When Al1 In3 P4 (space group P-43m, cubic) (+2% uniaxial strain along [110]) is calculated with r²SCAN, the calculated direct gap Eg,dir is 1.563 eV. As measured, Al1 In3 P4 (alloy, P63mc) has a band gap of 2.05 eV (nanostructure, 300 K, cathodoluminescence).

When Al2 As1 B1 N4 (space group Pm, monoclinic) (+0.75% biaxial strain in the (001) plane) is calculated with GGA-PBE, the distance from N to its farthest first-shell neighbor is 2.070 Å and the out-of-plane strain ε⊥ for the (001) orientation is -0.479 %.

When In2 N1 P1 (space group P-4m2, tetragonal) (on the lattice of In2NAs) is calculated with GGA-PBEsol, the nearest-neighbor distance averaged over all atoms is 2.337 Å and the mean P-site bond distance (CN = 4) is 2.531 Å.

We ran PET-MAD-S 1.6 (machine-learned potential) on Al1 C2 Ga1 Y6 (space group Fm-3m, cubic) and found that its Voigt–Reuss–Hill shear modulus is 65.36 GPa, its Hill Young's modulus EH is 156.8 GPa, its elastic stiffness c11 is 182.7 GPa, its elastic stiffness c12 is 39.29 GPa, its elastic stiffness c44 is 61.45 GPa and its Poisson's ratio (Voigt–Reuss–Hill average) is 0.200.

When Sn3Si5Ge8 (space group Cm) (Cm order with 46% unlike pairs) is calculated with GGA-PBE, the calculated Eg is 0.00 eV.

We ran SevenNet-0 (machine-learned potential) on NbMoCo4 (space group F-43m) and found that its cell volume per atom is 12.5 Å³/atom.

When Co1 Ru1 Ta1 Ti1 (space group P4mm, tetragonal) is calculated with SCAN, the magnetic moment is 0.44 μB per atom.

We ran GGA-PBE on As1 Cr1 Ti4 (space group P4/mcc, tetragonal) and found that its maximum site-projected spin moment is 0.000 Bohr magnetons.